Computed values

Formula	Symmetry	System	Method	Remark	Result	lab value
Mo2Ru3	R-3m	+1% biaxial strain in the (10-10) plane	PW91	-	calculated band gap 0.00 eV	-
ordered Zn0.75Hg0.25Te	Amm2, #38	Ima2 order	GGA-PBEsol	-	ρ 6.379 g cm⁻³; nearest-neighbor distance averaged over all atoms 2.652 Å; unit-cell edge length a 4.366 Å; b lattice parameter 8.740 Å; unit cell dimension c 12.38 Å	-
Ti3SrBa2O9	P4mm, #99	-	PET-OMat-S (machine-learned potential)	-	V/N 13.1 Å^3/atom	-
GeSi4C7	P-6, #174	+1.5% shear strain between [11-20] and [1-100]	PBE+D3(BJ)	doubtful: the gap is so narrow that the bands may be inverted	directionally averaged hole effective mass (harmonic mean) 0.146 m0	-
NiAgCu	P3m1	-	RPBE	-	D(E) averaged from about 0.2 eV below to about 0.2 eV above EF 0.626 states/eV per atom; spin polarization near the Fermi level -22.54 %; max. atomic spin moment ms 0.212 μB	-
Sr4MoFe3O12	P4/mmm	+1.5% uniaxial strain along [100]	PET-OMat-S (machine-learned potential)	-	V/N 12.5 Å^3/atom	-
ordered PbZr0.5Ti0.5O3	I4mm, #107	+2% biaxial strain in the (100) plane, other dimensions held	GGA-PBEsol	-	calculated minimum direct band gap 2.524 eV	-
CsCl-type CoBe	-	-	GGA-PBE	-	V/N 8.7 Å^3/atom	volume 8.85 Å³/atom (diffraction)
Al6P5As	P3m1, #156	-	PBE+D3	-	CBM effective mass 0.33 m0	-
RuMo	P-6m2, #187	-	GGA-PBEsol	-	D(E) averaged from about 0.2 eV below to about 0.2 eV above EF 0.897 states/eV per atom; average electron speed at the Fermi level 5.089 10⁵ m/s	-
Sc12MnCoTe4	P-62m	+2.25% biaxial strain in the (0001) plane, other dimensions held	GGA-PBEsol	-	D(E) averaged from about 0.4 eV below to about 0.4 eV above EF 1.048 states/eV per atom; strain-induced change in total energy 11.70 meV atom⁻¹; average in-plane stress (tensile positive) 3.829 GPa	-
In2PdLa	Cmmm, #65	on the lattice of LaNiIn2	GGA-PBEsol	-	D(E) averaged from about 0.2 eV below to about 0.2 eV above EF 0.623 states/eV per atom	-
PbGe2C3	P3m1, #156	-	WC	-	CBM effective mass 0.11 m0	-
SnHfO4	P21/c, #14	-	LAK	doubtful: it includes the strain energy of another functional's geometry	ΔHf -2.96 eV per atom	-
SnNiAg2	P4/nmm, #129	+2% biaxial strain in the (110) plane	GGA-PBEsol	-	unit-cell edge length a 4.149 Å; unit cell dimension c 7.637 Å; ρ 9.939 g cm⁻³; nearest-neighbor distance averaged over all atoms 2.704 Å; minimum first-shell coordination distance d_min of Ni 2.611 Å; distance from Ni to its farthest first-shell neighbor 2.995 Å	-
Mo2AlAgO8	P2, #3	-	MACE-MPA-0 (machine-learned potential)	-	min. optical phonon freq. at Γ (imag. as negative) -45.29 cm⁻¹	-
TiCrN2	P-3m1	-	GGA-PBEsol	-	ΔHf -1.23 eV per atom	-
Sr2ZrHfO6	Amm2	-	GGA-PBEsol	-	ΔHf -3.42 eV per atom	-
MnI2	-	sheet	HSE06	-	IP 6.80 eV	-
TiNbSi2	Immm	-	optB88-vdW	-	D(E) averaged from about 0.2 eV below to about 0.2 eV above EF 0.485 states/eV per atom; average electron speed at the Fermi level 5.250 10⁵ m/s	-
W3Ti5C4	R3m, #160	+0.5% biaxial strain in the (0001) plane	GGA-PBEsol	-	D(E) averaged from about 0.4 eV below to about 0.4 eV above EF 0.673 states/eV per atom; strain-induced change in total energy 0.771 meV atom⁻¹; average in-plane stress (tensile positive) 1.978 GPa	-
ordered Cd0.5Hg0.5Se	P3m1, #156	-	Stillinger-Weber (force field)	-	V/N 27.9 Å^3/atom	-
LaBa2SbO6	R-3, #148	+2% biaxial strain in the (0001) plane, other dimensions held	GGA-PBE	doubtful	directionally averaged hole effective mass (harmonic mean) 5.750 m0	-
lead zirconate (PbZrO3)	P4mm, #99	-	GGA-PBEsol	doubtful	ρ 7.977 g cm⁻³; unit cell dimension c 4.254 Å	PbZrO3 (Pbam): density 8.3 g/cm³